DFT results

## tetragonal NbRu (P4/mmm)
DFT (PBE) results
bulk modulus: 236 GPa

## Pb3Te2Se (Imm2)
r2SCAN+rVV10 results
density: 8.09 g/cm³
energy above competing phases: 21 meV/atom
cohesive energy: 3.37 eV/atom

## tetragonal RbPaSe₃ (I4/mcm)
r2SCAN+rVV10 results
magnetic moment: 0.00 μB/atom

## trigonal Cr₂CH₂ (P3̄m1)
r2SCAN+rVV10 results
magnetic moment: 0.00 μB/atom

## DyPtCuGe2 (P4/nmm)
DFT (PBE) results
formation energy: -0.69 eV/atom

## YNi4As2 (P42/mnm), double counting: fixed, kelvin: 600
PBEsol+DMFT at 600 K with a fixed double counting, paramagnetic results
paramagnet's gap by DMFT: 0.0 eV
mass enhancement by DMFT: 1.4
electronic heat capacity coefficient γ by DMFT, per formula unit: 15.1 mJ/(mol K²)
paramagnet's largest lasting local moment along one axis by DMFT: 0.1 μB
largest instantaneous local moment along one axis by DMFT: 1.00 μB

## cubic Li₅Cu₃Se₄ (P4̄3m)
r2SCANh results
computed band gap: 2.18 eV

## RbMnBe3As3 (P4mm)
r2SCAN+rVV10 results
formation energy: -0.38 eV/atom

## rhombohedral CsYTe₂ (R3̄m)
r2SCAN meta-GGA results
computed band gap: 1.66 eV

## triclinic Hg₂ReO₄(OH) (P1̄)
r2SCAN+rVV10 results
magnetic moment: 0.00 μB/atom

## monoclinic YCu₅S₄ (P2/c)
DFT (PBE) results
density: 5.17 g/cm³
energy above competing phases: 20 meV/atom
cohesive energy: 4.03 eV/atom

## tetragonal CoMn₂F₆ (P4₂/mnm)
r2SCAN+U results
density: 4.11 g/cm³
energy above competing phases: 1 meV/atom

## rhombohedral LiCrVTe₃ (R3c)
r2SCAN+rVV10 results
largest atomic moment: 3.43 μB
magnetisation: 0.52 T
size of the spin polarisation at Fermi level: 99 %
lead of parallel spins over the best other order: 50 meV per magnetic atom

## tetragonal CaLuAlO₄ (I4mm)
HSE06 hybrid DFT results
computed least direct gap: 6.13 eV

## monoclinic Li₂PdAs₂ (P2₁/c)
r2SCAN meta-GGA results
magnetic moment: 0.00 μB/atom

## orthorhombic lithium magnesium nitride
HSE06 hybrid DFT results
computed least direct gap: 3.49 eV
experimental value: LiMgN (alloy, Fm-3m): band gap = 3.2 eV (photoacoustic spectroscopy)